Calculated properties

## PtCu (space group P4mm, No. 99), [100] axis strained uniaxially by -1.5%
DFT-PBEsol results
DOS near E_F (about ±0.2 eV): 0.761 states/eV per atom

## NbWS2Se2 (space group P-6m2, No. 187), at a pressure of 2 GPa
PBE+D3(BJ) results
DOS near E_F (about ±0.2 eV): 0.484 states/eV per atom

## 1T-CoTe2
rev-vdW-DF2 results
DOS near E_F (about ±0.2 eV): 0.510 states/eV per atom
average band velocity magnitude at E_F: 5.674 10⁵ m/s

## ZrWPBr (space group Pmm2, No. 25)
DFT-r2SCAN results
DOS near E_F (about ±0.2 eV): 0.300 states/eV per atom
average band velocity magnitude at E_F: 5.149 10⁵ m/s

## PtCo2NiB4 (space group Pm), -1.5% biaxial strain in the (100) plane, other dimensions held
DFT-r2SCAN results
DOS near E_F (about ±0.2 eV): 0.471 states/eV per atom
energy difference ΔE with respect to the unstrained lattice: 7.716 meV per atom
⟨σ_∥⟩ (tension positive): -9.958 GPa

## L10 CuNi (space group P4/mmm, No. 123), [100] axis strained uniaxially by +1%
DFT-PBEsol results
remark: doubtful
DOS near E_F (about ±0.2 eV): 1.155 states/eV per atom

## NiAs-type NiTe (space group P6_3/mmc, No. 194)
DFT-r2SCAN results
DOS near E_F (about ±0.2 eV): 0.596 states/eV per atom
average band velocity magnitude at E_F: 4.986 10⁵ m/s

## Cu
PBE+D3(BJ) results
DOS near E_F (about ±0.2 eV): 0.290 states/eV per atom
average band velocity magnitude at E_F: 11.26 10⁵ m/s
G_VRH: 59.55 GPa
Young's modulus (Voigt–Reuss–Hill average): 158.8 GPa
ν (Hill average): 0.333
longitudinal sound velocity v_l (polycrystalline): 5.099 km s⁻¹
measured: shear modulus = 46 GPa (298 K, annealed), Young's modulus = 124 GPa (wire), Poisson's ratio = 0.34 (polycrystal, 295 K), longitudinal speed of sound = 5.01 km/s (approximate)

## Mn3Co3Pt2 (space group P4mm, No. 99), -1% biaxial strain parallel to (001)
DFT (LDA) results
remark: not the ground state
DOS near E_F (about ±0.2 eV): 1.258 states/eV per atom
spin polarization around the Fermi energy: -23.03 %
largest on-site spin moment: 3.305 Bohr magnetons

## NbMoN2 (space group P63/mmc), on the lattice of WMoN2
optB88-vdW results
DOS near E_F (about ±0.2 eV): 0.314 states/eV per atom

## CeIr5 (space group P6/mmm, No. 191), at a pressure of 15 GPa
DFT-r2SCAN results
DOS near E_F (about ±0.2 eV): 1.051 states/eV per atom

## NiPS3, atomically thin sheet
optB88-vdW results
remark: doubtful
DOS near E_F (about ±0.2 eV): 0.723 states/eV per atom

## rock-salt TiN (space group Fm-3m), +1% biaxial strain in the (110) plane
DFT-PBEsol results
DOS near E_F (about ±0.2 eV): 0.411 states/eV per atom
average band velocity magnitude at E_F: 7.174 10⁵ m/s
energy difference ΔE with respect to the unstrained lattice: 3.361 meV per atom
⟨σ_∥⟩ (tension positive): 5.978 GPa

## AuAlI4 (space group R-3m, No. 166), at a pressure of 2 GPa
r2SCAN+D3(BJ) results
DOS near E_F (about ±0.2 eV): 0.685 states/eV per atom

## MgZnGeSb2 (space group P-6m2), at 1.5 GPa
DFT-r2SCAN results
DOS near E_F (about ±0.2 eV): 0.348 states/eV per atom

## Ti2VPt (space group Fm-3m, No. 225)
DFT-PBEsol results
DOS near E_F (about ±0.2 eV): 0.859 states/eV per atom
average band velocity magnitude at E_F: 2.668 10⁵ m/s
spin polarization around the Fermi energy: -58.72 %
G_VRH: 70.36 GPa
Young's modulus (Voigt–Reuss–Hill average): 187.2 GPa
single-crystal elastic constant C11: 291.8 GPa

## AuCu3-type MgPd3
PBE+SOC results
DOS near E_F (about ±0.2 eV): 0.930 states/eV per atom
average band velocity magnitude at E_F: 3.064 10⁵ m/s

## NbMoS4, atomically thin sheet, uniaxially strained in-plane by +3%, normal to a shortest lattice vector, remaining dimensions unchanged
DFT-PBEsol results
DOS near E_F (about ±0.2 eV): 0.461 states/eV per atom
energy difference ΔE with respect to the unstrained lattice: 9.644 meV per atom
σ_2D (uniaxial, tensile positive): 3.463 N/m

## InBN2 (space group Cm)
DFT-PBEsol results
DOS near E_F (about ±0.2 eV): 0.031 states/eV per atom

## AgIn (space group P4/mmm, No. 123), +3% biaxial strain parallel to (110)
DFT-r2SCAN results
DOS near E_F (about ±0.2 eV): 0.332 states/eV per atom
average band velocity magnitude at E_F: 12.42 10⁵ m/s
energy difference ΔE with respect to the unstrained lattice: 9.500 meV per atom
⟨σ_∥⟩ (tension positive): 2.149 GPa

## C54 TiSi2 (space group Fddd), -3% uniaxial strain along [001], other dimensions held
DFT-PBE results
DOS near E_F (about ±0.2 eV): 0.348 states/eV per atom
energy difference ΔE with respect to the unstrained lattice: 17.99 meV per atom
uniaxial stress (tension positive): -13.87 GPa

## CuCdSe2 (space group R3m, No. 160)
DFT-PBEsol results
DOS near E_F (about ±0.2 eV): 0.559 states/eV per atom
average band velocity magnitude at E_F: 4.161 10⁵ m/s

## VSnSe4, sheet, +0.8% biaxial strain in its plane
DFT-PBEsol results
remark: doubtful
DOS near E_F (about ±0.2 eV): 0.466 states/eV per atom
spin polarization around the Fermi energy: 48.43 %
largest on-site spin moment: 0.848 Bohr magnetons

## Sc4C2Ge (space group R3m, No. 160)
r2SCAN+rVV10 results
DOS near E_F (about ±0.2 eV): 0.414 states/eV per atom